DFT results

hexagonal-diamond germanium in #194, [11-20]–[0001] shear strain: +2.4%
functional: AM05
remark: without LO-TO splitting
highest-frequency Γ mode without LO–TO splitting: 299 cm^-1
experiment: unstrained Ge (4-layer polytype, P63/mmc): highest zone-centre phonon 299 cm⁻¹ (powder, Raman)

Zr2TiSnS8 in #10, ε_[100] = +0.75%, uniaxial
functional: PBE+D3(BJ)
average DOS within approximately ±0.4 eV of the Fermi level: 0.129 states/eV per atom
strain energy Es: 0.397 meV/atom
σ_uniaxial (tensile > 0): 0.885 GPa

GeHfO3 in #221
functional: SevenNet-0 (machine-learned potential)
E_f: -2.17 eV atom⁻¹

TiNbMo2 in C2/m
functional: PBE
distance from titanium to the closest atom in its first coordination shell: 2.724 Å
maximum first-shell bond length around titanium: 3.207 Å

zinc-blende GaN in F-43m, +2.4% biaxial strain in the (001) plane
functional: HSE06@PBE
calculated minimum direct energy gap: 2.713 eV
experiment: unstrained GaN (zincblende, F-43m): band gap 3.23 eV (direct, modulated photoreflectance)

Mn3PtN in #115
functional: r2SCAN
cell length a: 3.997 Å
cell length c: 3.925 Å
mass density: 9.900 g cm⁻³
nearest-neighbor distance averaged over all atoms: 2.138 Å

ordered Zr0.5Hf0.5O2 in #119, at the lattice parameters of ZrTiO4
functional: PBE
nearest-neighbor distance averaged over all atoms: 2.013 Å
average of the 6 shortest interatomic distances from the Hf site: 2.035 Å

Sc5Co3Pt6Al7 in #174
functional: PBE
net magnetization: 0.00 μB/atom